{"compound": "Mo3SnS4Se4", "space_group": "#25", "method": "GFN1-xTB (tight binding)", "remark": "doubtful: it relaxed to a cell whose proportions differ from the given one's by over 8%", "average volume per atom [Å³/atom]": 19}
{"compound": "Pb4SSe3", "space_group": "#123", "system": "uniaxial strain ε = -3% along [001]", "method": "PET-OMat-S (machine-learned potential)", "average volume per atom [Å³/atom]": 29}
{"compound": "Rb2SbBr6 (rubidium hexabromoantimonate(IV))", "space_group": "#225", "system": "-3% equibiaxial strain in (001)", "method": "MACE-MPA-0 (machine-learned potential)", "average volume per atom [Å³/atom]": 36, "expt.": "unstrained Rb2SbBr6 (I41/amd): volume 34.54 Å³/atom (diffraction)"}
{"compound": "HgZnSTe", "space_group": "#156", "method": "SevenNet-0 (machine-learned potential)", "average volume per atom [Å³/atom]": 28}
{"compound": "monoclinic WO3", "space_group": "P21/c", "system": "-1.6% uniaxial strain along [001]", "method": "SevenNet-0 (machine-learned potential)", "remark": "doubtful", "average volume per atom [Å³/atom]": 14, "expt.": "unstrained WO3 (P21/c): volume 13.22 Å³/atom (diffraction)"}
{"compound": "MgPtTiO4", "space_group": "Imma", "system": "+1% uniaxial strain along [001]", "method": "MACE-MPA-0 (machine-learned potential)", "average volume per atom [Å³/atom]": 12}
{"compound": "HfTi2C3", "space_group": "C2/m", "system": "+1% uniaxial strain along [100]", "method": "PET-MAD-S 1.6 (machine-learned potential)", "average volume per atom [Å³/atom]": 11}
{"compound": "PtCu", "space_group": "#99", "system": "uniaxial strain ε = -1.5% along [100]", "method": "MEAM (force field)", "average volume per atom [Å³/atom]": 13}
{"compound": "TaNbC2", "space_group": "#166", "method": "GGA-PBEsol", "average volume per atom [Å³/atom]": 11}
{"compound": "B3As2Sb", "space_group": "P3m1", "system": "-0.8% uniaxial strain along [0001]", "method": "GGA-PBE", "average volume per atom [Å³/atom]": 15}
{"compound": "Ta2AsP", "space_group": "#44", "system": "-2% equibiaxial strain in (001)", "method": "GGA-PBEsol", "average volume per atom [Å³/atom]": 16}
{"compound": "CoAgGe2", "space_group": "Pmn21", "method": "r²SCAN", "average volume per atom [Å³/atom]": 16}
{"compound": "cubic PbZrO3", "space_group": "Pm-3m", "method": "MACE-MPA-0+D3(BJ) (machine-learned potential)", "average volume per atom [Å³/atom]": 15, "expt.": "PbZrO3 (Pbam): volume 14.25 Å³/atom (300 K, diffraction)"}
{"compound": "rock-salt strontium oxide", "system": "4 GPa", "method": "GGA-PBE", "average volume per atom [Å³/atom]": 17, "expt.": "SrO (Fm-3m) at ambient pressure: volume 14.99 Å³/atom (diffraction)"}
{"compound": "InGaAl2P4", "space_group": "#111", "system": "uniaxial strain ε = -2.4% along [001]", "method": "PET-OMAD-S (machine-learned potential)", "average volume per atom [Å³/atom]": 21}
{"compound": "CoPdPt2Ge2Si2", "space_group": "#107", "system": "+1.5% equibiaxial strain in (001)", "method": "PET-OMAD-S (machine-learned potential)", "average volume per atom [Å³/atom]": 14}
{"compound": "Rb2CaZnF6", "space_group": "#123", "method": "PET-MAD-S 1.6 (machine-learned potential)", "average volume per atom [Å³/atom]": 16}
{"compound": "TaAs (tantalum arsenide)", "space_group": "#109", "system": "+1% equibiaxial strain in (001)", "method": "GGA-PBE", "average volume per atom [Å³/atom]": 18}
{"compound": "NaLaZr2O6", "space_group": "Amm2", "method": "GGA-PBEsol", "average volume per atom [Å³/atom]": 14}
{"compound": "CoPt4Ni3", "space_group": "#99", "method": "PET-OMat-S (machine-learned potential)", "average volume per atom [Å³/atom]": 13}
{"compound": "Ag3Au3GaSb", "space_group": "#160", "method": "GGA-PBE", "average volume per atom [Å³/atom]": 19}
{"compound": "BiSbTe3", "space_group": "#160", "system": "uniaxial strain ε = +1.5% along [1-100]", "method": "PBE+D4", "average volume per atom [Å³/atom]": 33}
{"compound": "Cs2CoF4", "space_group": "#139", "method": "PBE+U", "average volume per atom [Å³/atom]": 20}
{"compound": "orthorhombic zinc silicon nitride", "method": "GGA-PBE", "average volume per atom [Å³/atom]": 11}
{"compound": "SnSrZr2O6", "space_group": "#38", "method": "GGA-PBE", "average volume per atom [Å³/atom]": 15}
{"compound": "Zr2Se3Te", "space_group": "#8", "system": "-1% equibiaxial strain in (100)", "method": "DFT-LDA", "average volume per atom [Å³/atom]": 25}
{"compound": "SrTaP2Br", "space_group": "#46", "method": "PET-OMAD-S (machine-learned potential)", "average volume per atom [Å³/atom]": 24}
{"compound": "ScGaO3", "space_group": "#155", "method": "GGA-PBE", "average volume per atom [Å³/atom]": 11}
{"compound": "CdSn2CuO4", "space_group": "#44", "method": "GGA-PBE", "average volume per atom [Å³/atom]": 18}
{"compound": "CuCd2ZnO4", "space_group": "#6", "method": "SevenNet-0 (machine-learned potential)", "average volume per atom [Å³/atom]": 14}
{"compound": "ZrNbCN", "space_group": "#123", "method": "GGA-PBEsol", "average volume per atom [Å³/atom]": 12}
{"compound": "Hf3ZrTiN5", "space_group": "#44", "system": "-0.75% equibiaxial strain in (001)", "method": "GGA-PBE", "average volume per atom [Å³/atom]": 11}